Calculated properties

Q: What does r²SCAN+U give for monoclinic CrTi₂O₆ (chromium titanium oxide) in C2/m, #12?
A: The density ρ is 4.78 g/cm³ and the energy relative to competing phases is 131 meV/atom.

Task: estimate the HSE06 result for ZnBe3Te4 in P-43m.
Answer: E_form -0.51 eV per atom

Task: estimate the r²SCAN+rVV10 result for a neutral Te vacancy in Zn2GeTe4 in I-4.
Answer: net moment change per monovacancy (ΔM_vac) 0.00 Bohr magnetons

Task: estimate the r²SCAN result for rhombohedral ZrTaC₂ (zirconium tantalum carbide) in R3̄m, #166.
Answer: E_form -0.90 eV per atom

Q: What does r²SCAN give for tetragonal TmPd₅Si (thulium palladium silicide) in P4/mmm, #123?
A: The modulus of rigidity is 64 GPa and the Young's modulus is 170 GPa.

Task: estimate the r²SCAN+rVV10 result for the (221) facet of cubic Nb₃Au intermetallic in Pm3̄n, #223.
Answer: γ_surf 2.69 J m⁻²

Q: What does r²SCAN give for monoclinic AlTaO₄ (aluminum tantalate) in C2/m, #12?
A: The modulus of rigidity is 88 GPa and the Young's modulus is 229 GPa.

Q: What does r²SCAN give for the (110) facet of half-Heusler HfCoBi in F4̄3m, #216 (remark: on (110), N next to Co and Hf, H to Co)?
A: The r2SCAN activation energy for dissociation of adsorbed NH₃ is 0.31 eV and the transition-state energy ETS for dissociative adsorption of NH₃ (r²SCAN) is -0.959 eV.

Task: estimate the r²SCAN result for LaPdCd2 in Cmcm.
Answer: average formation energy E_f for a vacancy set 1.22 eV

Task: estimate the r²SCAN result for rhombohedral Mg₂AlCr₃S₈ (magnesium aluminum chromium sulfide) in R3̄m, #166.
Answer: calculated band-gap energy 2.14 eV

Task: estimate the r²SCAN result for triclinic La₅C₂Br₉ in P1̄, #2.
Answer: volume 28.7 Å³ per atom
Experimentally, La5C2Br9 (Pnma) has a volume of 28.99 Å³/atom (293 K, diffraction).

Q: What does r²SCAN+rVV10, against HSE06's band edges give for the Al_{S} defect in orthorhombic KSO₂Br in Pmmn, #59?
A: The donor energy level below the bottom of the conduction band is 1.74 eV.

Q: What does a hydrogen-like model (on r²SCAN+rVV10's band mass) give for the Gaᵢ defect in cubic In₈SbAs₇ in F4̄3m, #216 (remark: a hydrogen-like estimate)?
A: The donor energy level below the bottom of the conduction band is 0.00 eV and the deepest defect transition level, from the nearer of the VBM and CBM is 0.00 eV.

Q: What does r²SCAN give for the (0001) facet of rhombohedral Cd₇Pb₂ intermetallic in R3̄m, #166?
A: The work function φ is 4.13 eV.

Q: What does r²SCAN give for the (100) facet of tetragonal LaAu₂Al₂ intermetallic in P4/nmm, #129?
A: The work function φ is 3.97 eV.

Task: estimate the r²SCAN+rVV10 result for Ti₂PbC MAX phase.
Answer: bulk elastic modulus 135 GPa

Task: estimate the r²SCAN result for tetragonal LaIr₂Ge₂ (lanthanum iridium germanide) in P4/nmm, #129.
Answer: density ρ 11.87 g/cm³, energy relative to competing phases -62 meV/atom, atomisation energy per atom 6.06 eV per atom and N(EF) 0.52 per eV per atom

Task: estimate the r²SCAN result for tetragonal Ba₃Sc₂Cr₂As₂O₅ in I4/mmm, #139.
Answer: density ρ 5.52 g/cm³, energy relative to competing phases -15 meV/atom, atomisation energy per atom 5.42 eV per atom and N(EF) 0.32 per eV per atom

Q: What does r²SCAN give for tetragonal Ni₁₂CuGe₃ (nickel copper germanide) in P4/mmm, #123?
A: The bulk elastic modulus is 211 GPa.

Task: estimate the r²SCAN+U result for Sr7PbW16O48 in C2/m.
Answer: E_form -2.40 eV per atom

Task: estimate the r²SCAN result for Ca2Pd4Al3 in Cmce.
Answer: density ρ 6.01 g/cm³, energy relative to competing phases 10 meV/atom, atomisation energy per atom 4.32 eV per atom and N(EF) 0.39 per eV per atom

Task: estimate the r²SCAN result for Ag16Ta15ReO48 in R-3.
Answer: highest magnetic moment on any atom 0.81 Bohr magnetons, volume magnetization μ0M 0.00 T and lowest energy among non-FM spin configurations, referenced to FM -10 meV per magnetic atom

Q: What does r²SCAN, against HSE06's band edges give for the Ge_{P} defect in cubic In₃AlP₄ (indium aluminum phosphide) in P4̄3m, #215?
A: The donor energy level below the bottom of the conduction band is 1.81 eV, the acceptor energy level EA measured from the top of the valence band is 0.64 eV and the deepest defect transition level, from the nearer of the VBM and CBM is 0.64 eV.

Q: What does r²SCAN give for the (101̄1) facet of rhombohedral Ni₄Ga₃Si (nickel gallium silicide) in R3, #146 (remark: on the second side of (10−11), next to Ni)?
A: The r2SCAN activation energy for dissociation of adsorbed H₂ is 0.31 eV and the transition-state energy ETS for dissociative adsorption of H₂ (r²SCAN) is -0.11 eV.

Q: What does r²SCAN give for the (111) facet of cubic Gd₂Hf₂O₇ (gadolinium hafnate) in Fd3̄m, #227 (remark: may be polar)?
A: The γ_surf is 1.62 J m⁻².

Task: estimate the r²SCAN+U result for orthorhombic ErVO₃.
Answer: ΔG(*OH) -0.87 eV, O₂ evolution overvoltage 1.69 V, ΔG(OH* → O*) 0.25 eV and abs(ΔG_O* − ΔG_OH* − 1.6 eV) 1.35 eV

Task: estimate the the study of doping limits (r²SCAN+rVV10, against HSE06's band edges) result for monoclinic CaDy₂Te₄ (calcium dysprosium telluride) in P2/m, #10.
Answer: n-type doping limit below the conduction band minimum -0.41 eV and p-type doping limit relative to the valence band maximum 0.35 eV

Task: estimate the r²SCAN result for tetragonal Ba₂HfO₄ (barium hafnium oxide) in I4/mmm, #139.
Answer: modulus of rigidity 62 GPa and Young's modulus 159 GPa

Task: estimate the the study of a defect in HSE06 (with r²SCAN's lattice and size correction) result for Ge on Cd's site in Cd2Ta2O7 in Fd-3m.
Answer: HSE06 donor charge transition level below the conduction band minimum 0.73 eV and HSE06 energy separation between the deepest defect level and the nearest band edge 0.73 eV

Task: estimate the r²SCAN+U result for manganese titanate-I.
Answer: elongation of the equilibrium crystal shape 1, flatness of the crystal's equilibrium form 1.405, relative area of the most exposed facet family in the Wulff construction 31 %, surface energy weighted by Wulff facet area fractions 1.09 J m⁻², energy of formation for a particle 5 nanometres in size -2.745 eV per atom and Wadell sphericity of the Wulff polyhedron 0.94

Q: What does r²SCAN give for NiPo in P63/mmc (remark: another defect is cheaper)?
A: The formation energy of the most stable exchange antisite pair is 3.71 eV.

Task: estimate the HSE06 result for tetragonal MgZrN₂ (magnesium zirconium nitride) in I4₁/amd, #141.
Answer: calculated minimum direct band gap 1.58 eV and calculated band gap with SOC 1.56 eV